DFT results

compound	space group	case	experimental value	theory	remark	result
iridium monosilicide	P213	-	-	SevenNet-l3i5 (machine-learned potential)	-	lowest optical phonon frequency at Γ (imaginary shown as negative) 51.27 cm-1
In5GaAs2P4	P1	-3% uniaxial strain along [010], other dimensions held	-	DFT (PBEsol)	-	theoretical minimum direct band gap 0.419 eV
TaWMoNi	F-43m	-	-	MACE-MPA-0 (machine-learned potential)	-	ΔHf 0.05 eV atom⁻¹
Mn3Co3Si2	P-4m2	-	-	PET-OMat-S (machine-learned potential)	-	lowest optical phonon frequency at Γ (imaginary shown as negative) 119.8 cm-1
zinc-blende ZnS	F-43m	ε_biax = +3% in the (001) plane	-	Stillinger-Weber (force field)	-	lowest optical phonon frequency at Γ (imaginary shown as negative) 459.3 cm-1
PbFCl-type BaFCl	-	(001)-plane biaxial strain: +2.4%, cell clamped out of plane	-	HSE06@PBE	-	theoretical minimum direct band gap 6.934 eV
cubic double perovskite Sr2GaSbO6	-	ε_biax = +2% in the (110) plane	-	RPBE	-	energy relative to the unstrained structure 8.382 meV per atom; average in-plane stress (tensile positive) 4.897 GPa
MgZn2Te3	Imm2	ε_biax = +3% in the (001) plane	-	DFT (PBE)	-	average electron effective mass 0.11 m_e
FeCoNi2	Pmm2	ε_biax = -1% in the (001) plane	-	DFT (PBEsol)	-	atomic volume 10.5 Å^3/atom
Hf2SSe2Te	P3m1	+1.2% biaxial strain in the (0001) plane	-	PBE+D3(BJ)	-	(0001) out-of-plane strain -0.600 %
Al2InN3	Cmc21	-	-	MACE-MPA-0 (machine-learned potential)	-	atomic volume 12.1 Å^3/atom
thallium(I) chloride	Fm-3m	+0.75% [001] uniaxial strain	-	DFT (PBE)	-	energy relative to the unstrained structure 0.156 meV per atom; tension-positive uniaxial stress 0.244 GPa
NaLiNb2O6	R3	+1.5% biaxial strain in the (0001) plane	-	PBE0@PBE	-	theoretical VBM–CBM gap 5.77 eV
MgZn3Te4	Cm	-	-	PBE+D3(BJ)	doubtful: it includes the strain energy of another functional's geometry	ΔHf -0.46 eV atom⁻¹
Hf4ZrC5	R-3m	ε_biax = -0.75% in the (0001) plane	-	PET-OMAD-S (machine-learned potential)	-	energy relative to the unstrained structure 1.865 meV per atom; average in-plane stress (tensile positive) -3.298 GPa
Ta2NbVO10	Pm	-0.75% [001] uniaxial strain	-	HSEsol	-	theoretical minimum direct band gap 3.140 eV
CsRbPtCl6	F-43m	at 3 GPa	-	DFT (PBE)	-	atomic volume 26.2 Å^3/atom
Ga4PBi2Sb	I-42m	-	-	PET-OMAD-S (machine-learned potential)	-	G_Hill 24.62 GPa; E_Hill 63.35 GPa; stiffness matrix element C11 71.78 GPa; stiffness matrix element C12 38.70 GPa; stiffness matrix element C13 38.46 GPa; stiffness matrix element C33 70.79 GPa
Li3Au	Fm-3m	-	volume 15.64 Å³/atom (diffraction)	DFT (PBE)	-	atomic volume 15.8 Å^3/atom
Ba3ZnP2O	P4/mmm	-	-	MACE-MPA-0 (machine-learned potential)	-	lowest optical phonon frequency at Γ (imaginary shown as negative) -128.2 cm-1
SrZrSb2	R-3m	-	-	DFT (PBE)	-	DOS within ~0.2 eV of EF 0.241 states/eV per atom; average Fermi velocity 6.016 10⁵ m/s
Sn3P2	Pn-3m	-	-	DFT-LDA	-	ΔHf 0.36 eV atom⁻¹
CdZnTe2	R3m	ε_biax = -0.75% in the (0001) plane	-	AM05	-	theoretical minimum direct band gap 0.744 eV
CdZn2O3	Cm	-	-	r2SCAN meta-GGA	-	atomic volume 13.2 Å^3/atom